Simulation summary

[PBEsol] hexagonal LiCd2 (P6/mmm): formation energy = -0.18 eV/atom
[PBE] WZrSi2O8 (Pm), on the lattice of WGeSi2O8: average nearest-neighbor distance ⟨d_NN⟩ = 1.820 Å, ⟨d_NN⟩ (Zr site, 6-fold coordination) = 2.065 Å
[PW91] cubic NbCo (Pm-3m): net spin moment = 0.83 μB per atom
[optB86b-vdW] cubic Cs2MoNaF6 (Fm-3m), -2.4% (111) biaxial strain: net spin moment = 0.30 μB per atom
[PBE] Sn3S2Se (P-3m1), +1.8% shear strain between [0001] and [1-100]: average nearest-neighbor distance ⟨d_NN⟩ = 2.920 Å, d_min(S–first shell) = 2.906 Å, maximum first-shell S–neighbour separation r_max = 2.947 Å
[PBEsol+D3] wurtzite ZnSe (P6_3mc), biaxially strained by +2.4% in the (10-10) plane, cell otherwise fixed (remark: without LO-TO splitting): highest phonon wavenumber at q = 0 (without LO–TO splitting) = 210 cm⁻¹ [observed: unstrained ZnSe (zinc blende, F-43m): highest zone-centre phonon 205 cm⁻¹ (powder, 300 K, Raman scattering)]
[r2SCAN] Cd3Hg3Be5ZnS12 (P31m): lattice parameter along the a axis = 6.556 Å, cell length c = 12.97 Å, D_calc = 4.931 g/cm³, average nearest-neighbor distance ⟨d_NN⟩ = 2.270 Å, d_min(Hg–first shell) = 2.480 Å, maximum first-shell Hg–neighbour separation r_max = 2.546 Å
[GFN1-xTB (tight binding)] tetragonal Ag5FCl4 (I4/mmm): lowest ω_opt(Γ) (< 0 if imaginary) = -51.23 cm⁻¹
[PBEsol] orthorhombic ZrTaTi2Si4 (Cmmm), -0.5% uniaxial deformation along [100]: maximum first-shell Ti–neighbour separation r_max = 2.921 Å, mean transverse strain ε_trans = 0.157 %
[MACE-MPA-0 (machine-learned potential)] ZnCr2O4 (Fd-3m), +2.4% biaxial strain in the (001) plane, other dimensions held (remark: not the ground state; without LO-TO splitting): highest phonon wavenumber at q = 0 (without LO–TO splitting) = 568 cm⁻¹ [observed: unstrained ZnCr2O4 (cubic spinel, Fd-3m): highest zone-centre phonon 692 cm⁻¹ (single crystal, Raman scattering)]
[PBEsol] orthorhombic Pb2SnS2Se (Imm2), -1.5% (001) biaxial strain: volume per atom = 25.4 A^3/atom
[PBE] LaFeZn (Pm): lattice parameter along the a axis = 7.300 Å, lattice constant b = 4.083 Å, cell length c = 16.35 Å, angle between the a and c axes of the conventional cell = 90.00 °